[GGA-PBEsol] monoclinic Pd2AuSn2 (space group C2/m, #12): N(E) within ~0.4 eV of EF = 0.304 states/eV per atom
[PBEsol+SOC] KGaSiS4 (space group I-4): reciprocal of the direction-averaged inverse hole effective mass = 1.762 m_0
[GGA-PBEsol] MgZn2SSe2 (space group I-4m2): conduction-band effective mass = 0.15 m_0
[HSE06] Ca3NAs (space group P63/mmc): theoretical energy gap = 1.2 eV
[PBEsol+DMFT] rhombohedral La2Co3Ge (space group R-3m, #166): theoretical energy gap = 0.0 eV
[r²SCAN] rhombohedral Ga4AlP2As3 (space group R3m, #160), -3% biaxial strain in the (0001) plane: volume = 21 Å³ per atom
[AM05] hexagonal WSiC2 (space group P6_3mc, #186): N(E) within ~0.2 eV of EF = 0.354 states/eV per atom
[evGW0@PBEsol] orthorhombic Cd2Mg3S3Se2 (space group Imm2, #44): theoretical energy gap = 3.1 eV
[GGA-PBEsol] PbSe2 (space group Pa-3), +2.4% biaxial strain in the (111) plane: lowest zone-center optical phonon frequency (negative if imaginary) = 10.19 cm^-1
[PET-OMat-S (machine-learned potential)] tetragonal HfCuSi2 (space group P4/nmm, #129) (remark: without LO-TO splitting): highest phonon wavenumber at q = 0 (without LO–TO splitting) = 345 cm^-1
[DD-PBE0] rhombohedral LuTl2InCl6 (space group R3, #146): theoretical energy gap = 5.1 eV
[LAK] cubic TiRhAs (space group F-43m, #216), +2% uniaxial strain along [111]: energy relative to the unstrained structure = 3.598 meV per atom, uniaxial stress (tension positive) = 3.504 GPa
[MS2] cubic NbRu3B (space group Pm-3m, #221): E_f = -0.2 eV/atom
[r²SCAN] δ-tungsten mononitride, +5.4% shear strain between [1-100] and [11-20] (remark: without LO-TO splitting): highest phonon wavenumber at q = 0 (without LO–TO splitting) = 479 cm^-1
[AM05] monoclinic Sr2ZnO2Br2 (space group C2/m, #12): volume = 21 Å³ per atom
[PET-OMat-S (machine-learned potential)] hexagonal Ti2GeN (space group P6_3/mmc, #194): arithmetic mean of the Voigt and Reuss shear moduli = 79.54 GPa, Young's modulus (Voigt–Reuss–Hill average) = 204.5 GPa, C11 = 246.0 GPa, C12 = 98.83 GPa, C13 = 130.7 GPa, C33 = 217.7 GPa
[GGA-PBEsol] wurtzite GaN (space group P63mc), -2% biaxial strain in the (10-10) plane: energy relative to the unstrained structure = 12.02 meV per atom, ⟨σ∥⟩ (tension positive) = -8.018 GPa
[MS0] hexagonal Ca2Hg2SiGe (space group P-6m2, #187): E_f = -0.5 eV/atom
[LDA] tetragonal WRh (space group P4/mmm, #123): lowest zone-center optical phonon frequency (negative if imaginary) = 144.4 cm^-1
[PET-MAD-S 1.6 (machine-learned potential)] monoclinic CaZnSn (space group C2/m, #12): E_f = -0.5 eV/atom
[HSE06] orthorhombic Al3As2N (space group Cmc2_1, #36): theoretical energy gap = 2.3 eV
[r²SCAN] tetragonal HfIrCuSn (space group I-4m2, #119): volume = 17 Å³ per atom
[HSE06] rhombohedral strontium monosulfide (space group R3m, #160): theoretical energy gap = 3.6 eV; vs measured: SrS (Fm-3m): band gap 4.1 eV (298 K)
[r²SCAN] zinc-blende cadmium monosulfide (space group F-43m, #216): average κL at 300 K = 15.93 W/m·K, Tr(κL)/3 at 300 K with zero isotopic mass variance = 16.82 W/m·K; vs measured: CdS (P63mc): thermal conductivity 0.16 W/(cm K) (283 K)
[optB86b-vdW] monoclinic TaPd5 (space group P2/m, #10): N(E) within ~0.4 eV of EF = 0.535 states/eV per atom
[r2SCAN+D3(BJ)] PtNO2F6 (space group Cmmm), at 1.5 GPa: net magnetic moment μ = 0.1 μB per atom
[LDA] orthorhombic SnSi3 (space group Imm2, #44) (remark: doubtful: the gap is so narrow that the bands may be crossed or inverted): theoretical energy gap = 0.1 eV
[HISS+SOC] hexagonal Ni6GeSi2 (space group P-6, #174), on the lattice of Pd6GeSi2: theoretical energy gap = 0.0 eV
[mBEEF] monoclinic neodymium sesquioxide (space group C2/m, #12): volume = 15 Å³ per atom; vs measured: Nd2O3 (P321): volume 15.35 Å³/atom (diffraction)
[HSE06] trigonal NaTlCu2Te2 (space group P-3m1, #164): theoretical energy gap = 1.1 eV
[SCAN] tetragonal HfPtPd2 (space group P4/mmm, #123): N(E) within ~0.2 eV of EF = 0.134 states/eV per atom
[GGA-PBEsol] V6N (space group P-31m): N(E) within ~0.2 eV of EF = 1.349 states/eV per atom